PET-OMat-S (machine-learned potential) predicts that Sn2Ag3Co3 (#25) has a volume of 16.3 Å³/atom.
GFN1-xTB (tight binding) predicts that Ge3C (#115) has a volume of 18.3 Å³/atom.
SevenNet-l3i5 (machine-learned potential) predicts that rutile-type palladium(II) fluoride (#136) has a volume of 14.2 Å³/atom. As measured, it has a volume of 13.87 Å³/atom (diffraction).
vdW-DF-cx gives BiLi2SbO6 (#146) a volume of 12.3 Å³/atom.
SevenNet-l3i5 (machine-learned potential) gives WTaO4 (#113) (remark: doubtful: it relaxed to a cell whose proportions differ from the given one's by over 8%) a volume of 12.6 Å³/atom.
DFT-PBE predicts that C40 tantalum disilicide (#181) has a volume of 14.7 Å³/atom. Measurements on it find a volume of 14.47 Å³/atom (diffraction).
GFN1-xTB (tight binding) predicts that zinc blende aluminum arsenide has a volume of 21.7 Å³/atom. Experimentally, AlAs (F-43m) has a volume of 22.67 Å³/atom (diffraction).
PET-OMat-S+D3(BJ) (machine-learned potential) predicts that ScLiS2 (#166) has a volume of 17.0 Å³/atom.
DFT-PBEsol predicts that Zr3CN2 (I4/mmm) has a volume of 12.1 Å³/atom.
DFT-PBE predicts that MgZn3 (P63/mmc) has a volume of 16.3 Å³/atom.
DFT-r2SCAN gives ordered In0.125Ga0.375Al0.5 (#6) a volume of 17.9 Å³/atom.
CHGNet 0.3.0 (machine-learned potential) predicts that SnMnCa (#129) (remark: not the ground state) has a volume of 25.1 Å³/atom. Experiment gives it a volume of 25.13 Å³/atom (diffraction).
rev-vdW-DF2 gives rubidium cadmium bromide (#221) a volume of 33.7 Å³/atom.
DFT-PBEsol predicts that Zn3CdMg2O6 (#8) has a volume of 12.4 Å³/atom.
DFT-PBE predicts that Al3In3P2As4 (#21) has a volume of 25.3 Å³/atom.
DFT-PBEsol gives Al4PN2As (#38) a volume of 15.2 Å³/atom.